DFT results

Cd₄ZnS₄Se (Imm2, orthorhombic), point defect Ag_Cd (site 4 of 4), site fraction 1/12; GGA-PBEsol; substitution energy: 1.94 eV
La₈SiSb₅ (I4̄, tetragonal), neutral point defect v_La (3-fold site), 28-atom supercell, referenced to the pure elements; PET-OMAD-S (machine-learned potential); defect formation energy: 1.87 eV
α-copper(II) orthovanadate (P1̄, triclinic), point defect P_V, site fraction 1/4; r²SCAN+rVV10; net spin moment of the cell: 6 μB; largest spin moment on one atom: 0.710 μB
Sn₃Ge₁₂Si (P3m1, trigonal); HSE06; calculated gap between filled and empty levels: 0.071 eV
RhCo6Pt (P4/mmm), Pd substituting for Pt, 1 in 4; GGA-PBEsol; lattice constant a: 3.594 Å; lattice constant c: 7.154 Å; mean distance from the doped site to its 12 nearest neighbours: 2.543 Å; change in volume per atom: -0.093 %
MgPd₈ (I4/mmm, tetragonal), (100) face, 8.2 Å thick; GGA-PBEsol; work function: 4.78 eV
MgPd14Sb (P4/mmm), In substituting for Pd (site 1 of 5), 1 in 28; OFR2 (remark: doubtful: it includes the strain energy of another functional's geometry); substitution energy: -1.78 eV
Ti₂Sn (Cmcm, orthorhombic), point defect Sb_Sn, site fraction 1/12; MS-PBEl (remark: doubtful: it includes the strain energy of another functional's geometry); substitution energy: -0.30 eV
SrCa₂MgAu₄ (R3̄m, rhombohedral), (101̄0) face, 5.7 Å thick; r²SCAN+D3(BJ)-ATM; work function: 3.00 eV
V4AlSe8 (F-43m), Sn substituting for V, 1 in 8; PBEsol+DMFT; largest lasting moment of a d shell in the paramagnet: 1.933 μB; largest instantaneous moment of a d shell: 2.450 μB
Sc₃Pd₁₂Sb (P4/mmm, tetragonal), neutral point defect v_Pd (site 5 of 5), 32-atom host supercell; GGA-PBEsol; density of states within about 0.4 eV of the Fermi level: 0.527 states/eV per atom
Sn₂OF₅ (C2/m, monoclinic), point defect P_O, site fraction 1/4; r²SCAN+rVV10; net spin moment of the cell: 1 μB; largest spin moment on one atom: 0.548 μB
Sc₄ZrNi₂Bi (Fmmm, orthorhombic), point defect Pb_Bi, site fraction 1/4; r²SCAN+SOC (remark: doubtful: it includes the strain energy of another functional's geometry); substitution energy: 0.30 eV
CoPtNi₃Al₃ (Pm, monoclinic), neutral point defect Al_Ni (site 2 of 3), 24-atom host supercell; GGA-PBEsol; density of states within about 0.4 eV of the Fermi level: 0.543 states/eV per atom
MnRhNiAl (F4̄3m, cubic), (110) face, 4.1 Å thick; GGA-PBEsol; surface energy: 2.03 J/m2
PdSiSe₃ (C2/m, monoclinic); r²SCAN+rVV10; mean distance from Si to its 4 nearest neighbours: 2.295 Å
TaNi₆In (P4/mmm, tetragonal), neutral point defect v_Ni (next to 8 Ni and 4 Ta), 32-atom supercell, referenced to the pure elements; GGA-PBEsol; defect formation energy: 2.28 eV
Ti₃As (I4̄, tetragonal), point defect Nb_Ti (next to 2 As and 10 Ti), site fraction 1/24; GGA-PBEsol; density of states within about 0.4 eV of the Fermi level: 0.889 states/eV per atom
ZrBrClI₂ (C2, monoclinic); r²SCAN+D3(BJ); hole mass (harmonic mean over directions): 0.745 m_e; energy of mixing from ZrBr2I2 and ZrCl2I2 in the C2/c structure: 0.827 meV/atom
Mg₂PN₃ (Cmc2₁, orthorhombic), point defect B_P, site fraction 1/6; DD-RSH-CAM; calculated widest gap near the Fermi level: 3.166 eV; calculated gap between filled and empty levels: 1.337 eV; net spin moment of the cell: 2 μB; largest spin moment on one atom: 0.605 μB; vs lab value: undoped Mg2PN3 (Cmc21): band gap = 5.3 eV (powder, N K-edge X-ray emission and absorption spectroscopy)
Mg₄NiAu₂ (R3̄m, rhombohedral), (101̄0) face, 5.2 Å thick; rMS-RPBEl; work function: 3.62 eV
Ca₂Pt₃AuGe₄ (P4̄m2, tetragonal), neutral point defect Bᵢ, 30-atom supercell, referenced to the pure elements; HSE06 (remark: doubtful: it includes the strain energy of another functional's geometry); defect formation energy: 2.36 eV
PtAgF₆ (P3̄1c, trigonal); HSE06; energy of formation: -1.26 eV/atom
Zr5Ta3Co2Ni2 (Cm); EAM (force field); bulk modulus: 151 GPa
mitrofanovite Pt3Te4 (R-3m), Al substituting for Pt (next to 3 Pt and 3 Te), 1 in 12; HSE06; substitution energy: 0.58 eV
SrFeO6I (P312), S substituting for I, 1 in 6; r²SCAN (remark: not the ground state); net spin moment of the cell: 29 μB; largest spin moment on one atom: 4.045 μB
4H-germanium (P6₃/mmc, hexagonal), substitutional vanadium impurity (site 2 of 2), site fraction 1/32; r²SCAN (remark: doubtful: the moment doesn't fit the electron count, so bands are partly filled on this k-mesh); calculated widest gap near the Fermi level: 0.235 eV; calculated gap between filled and empty levels: 0.000 eV
Au3Cu2Ge (P4/mmm), Pb substituting for Ge, 1 in 4; r²SCAN-L (remark: doubtful: it includes the strain energy of another functional's geometry); substitution energy: -0.30 eV
Ba₂SrTaO₆ (C2/m, monoclinic), (010) face, 12.1 Å thick; HISS; density of states within about 0.2 eV of the Fermi level: 0.614 states/eV per atom
Mg₂Cd₃STe₄ (Imm2, orthorhombic), (100) face, 9.0 Å thick; r²SCAN; ionization energy: 5.94 eV
RuPt₅Pd₄ (P4/mmm, tetragonal); PET-OMAD-S (machine-learned potential); shear modulus (Hill average): 75.69 GPa; Young's modulus (Hill average): 205.8 GPa; elastic constant C11: 383.8 GPa; elastic constant C12: 154.9 GPa; elastic constant C13: 204.2 GPa; elastic constant C33: 306.5 GPa
Mg₄La₂PdAu (Amm2, orthorhombic), neutral point defect v_Mg (next to 2 Au, 5 La, 4 Mg and 1 Pd), 32-atom host supercell; GGA-PBEsol; density of states within about 0.4 eV of the Fermi level: 0.645 states/eV per atom